Calculated properties

DFT-PBEsol run on Pt8GeSi7 in Pm finished: density of states N(E) averaged over approximately EF ± 0.4 eV = 0.254 states/eV per atom
DFT-PBEsol run on hexagonal Ti3C2Ge in #194 finished: density of states N(E) averaged over approximately EF ± 0.4 eV = 0.299 states/eV per atom
DFT-PBEsol run on AlB2-type HfB2 in P6/mmm, neutral Hf vacancy, 24-atom cell finished: density of states N(E) averaged over approximately EF ± 0.4 eV = 0.159 states/eV per atom
DFT (LDA) run on (11-20)-oriented hexagonal ordered MgS0.25Se0.75 surface in #187, d_slab = 6.7 Å finished: theoretical bandgap energy = 2.15 eV
PBE+D3(BJ) run on rhombohedral BiSbSe2Te in #160 finished: lattice constant a = 4.171 Å, unit-cell parameter c = 28.77 Å, theoretical density = 7.082 g cm⁻³, mean NN distance = 2.907 Å, mean interlayer d-spacing = 9.589 Å; vs measured: a = 4.16, c = 29.41 Å (powder XRD of crushed crystals)
MACE-MPA-0 (machine-learned potential) run on (100)-oriented orthorhombic LiCuS2 surface in #58, d_slab = 11.7 Å finished: E_surf = 0.21 J m-2
MACE-MPA-0 (machine-learned potential) run on orthorhombic Ta3NbC3Si in #71, neutral carbon vacancy (next to 2 Nb and 4 Ta), supercell size: 32 atoms, reference: pure elements finished: formation enthalpy = 0.76 eV
PET-OMAD-S (machine-learned potential) run on TaReS2Te2 in Imm2, neutral S-on-Re antisite, 24-atom cell, from the pure elements finished: formation enthalpy = 2.23 eV
HSE06@PBE run on alpha-MoCl3, ultrathin sheet, 1L nanosheet (remark: doubtful: the step to a band edge, which was taken from another method's bands, may not hold here) finished: ionization potential = 5.91 eV
DFT-PBE run on (001)-oriented monoclinic Hg2P3Cl surface in #15, d_slab = 15.0 Å finished: theoretical bandgap energy = 0.00 eV
DFT-PBEsol run on cubic CrSi in #198, neutral hydrogen at an interstitial site, cell size N_atoms = 32 (remark: doubtful) finished: net spin magnetisation per cell = 2.034 μB
DFT-PBE run on (110)-oriented tetragonal CuSnAs2 surface in #122, d_slab = 4.1 Å finished: density of states N(E) averaged over approximately EF ± 0.2 eV = 0.740 states/eV per atom
DFT-PBE run on rhombohedral ScZnInO4 in #160, neutral scandium vacancy, cell size N_atoms = 28 finished: net spin magnetisation per cell = 3 μB, largest single-site spin moment (m_max) = 0.461 μB
AM05 run on trigonal ordered Sn0.125Ge0.625Si0.25 in #156 finished: density of states N(E) averaged over approximately EF ± 0.4 eV = 0.068 states/eV per atom
DFT-PBEsol run on rhombohedral ordered Hg0.5Zn0.5S0.5Se0.5 in #160 finished: theoretical energy gap between occupied and unoccupied states = 0.056 eV
DFT-PBEsol run on ThCr2Si2-type SrCo2P2 in I4/mmm finished: lattice constant a = 3.735 Å, unit-cell parameter c = 11.46 Å, theoretical density = 5.555 g cm⁻³, mean NN distance = 2.386 Å, shortest interatomic distance d_min = 2.196 Å; vs measured: a = 3.794, c = 11.61 Å (ThCr2Si2 type)
DFT-PBEsol run on orthorhombic TiWSi4 in #22, tantalum atom occupying a titanium lattice site, site fraction 1/6 finished: lattice constant a = 4.647 Å, lattice parameter b = 8.213 Å, unit-cell parameter c = 8.542 Å, doped-site bond distance d_avg, averaged over the 14 nearest neighbours = 2.817 Å, volumetric strain based on volume per atom = 0.448 %
PBE+D3(BJ) run on epsilon-InSe, neutral indium vacancy (site 2 of 2), 32-atom host supercell, In-rich regime finished: formation enthalpy = 2.43 eV
rigid-ion Morse (force field) run on hexagonal TiO2 in #180 finished: mean atomic volume = 19.2 Å3/atom; vs measured: TiO2 (P42/mnm): volume 10.39 Å³/atom (diffraction)
MS2 run on (110)-oriented cubic AlN surface in #216, d_slab = 6.2 Å finished: theoretical minimum vertical band gap = 3.014 eV; vs measured: AlN (F-43m): smallest direct gap 5.93 eV (film, spectroscopic ellipsometry)
DFT-PBE run on (11-20)-oriented rhombohedral ZnSiP2 surface in #160, d_slab = 5.7 Å finished: E_vac − EF = 5.47 eV
hybrid DFT (HSE06) run on P2Te3 in Pnma, (010) surface, 5.8 Å film finished: theoretical bandgap energy = 0.61 eV
DFT-PBE run on chalcopyrite BeSiN2 in I-42d, (110) surface, 7.2 Å film finished: theoretical bandgap energy = 2.30 eV
PBE+D3(BJ) run on orthorhombic tridymite (SiO2) in #20, (110) surface plane, d_slab = 4.4 Å finished: E_surf = 0.84 J m-2; vs measured: SiO2 (amorphous): mean surface energy 0.26 J/m² (296 K, total surface energy, anhydrous, heat of solution)
rev-vdW-DF2 run on trigonal ScAlSe3 in #156, cadmium atom occupying an aluminum lattice site, site fraction 1/7 finished: theoretical largest energy gap near the Fermi level = 1.344 eV, theoretical energy gap between occupied and unoccupied states = 0.000 eV
PET-OMat-S (machine-learned potential) run on (100)-oriented tetragonal LiCuO surface in #139, d_slab = 8.5 Å finished: E_surf = 2.31 J m-2
PBE+D3(BJ) run on monoclinic ordered Al0.25In0.25Ga0.5Sb0.25As0.75 in #6 (remark: doubtful: it includes the strain energy of another functional's geometry) finished: enthalpy of mixing ΔH_mix from the Pm end members AlInGa2Sb4 and AlInGa2As4 = 3.614 meV/atom
DFT-PBEsol run on InAlSb2 in P-4m2 finished: elastic constant C44 = 31.47 GPa, Poisson's ratio (Voigt–Reuss–Hill average) = 0.284, vL (polycrystal) = 4.012 km/s, shear sound speed (polycrystalline) = 2.205 km/s, elastic-constant Debye temperature TD = 230.9 K
DFT-PBE run on rhombohedral Au2InSnSb2 in #160 finished: lattice constant a = 4.910 Å, unit-cell parameter c = 22.66 Å
hybrid DFT (HSE06) run on (0001)-oriented hexagonal La2O3 surface, d_slab = 6.2 Å finished: theoretical minimum vertical band gap = 5.178 eV; vs measured: La2O3 (C-form, Ia-3): optical gap 5.6 eV (film, onset of strong absorption, UV absorption edge)
DFT-PBE run on scheelite-type CaZnF4 finished: theoretical largest energy gap near the Fermi level = 5.256 eV, theoretical energy gap between occupied and unoccupied states = 5.256 eV
BLYP run on TlGaTe2 in I4/mcm finished: mean atomic volume = 36.0 Å3/atom; vs measured: volume 30.48 Å³/atom (diffraction)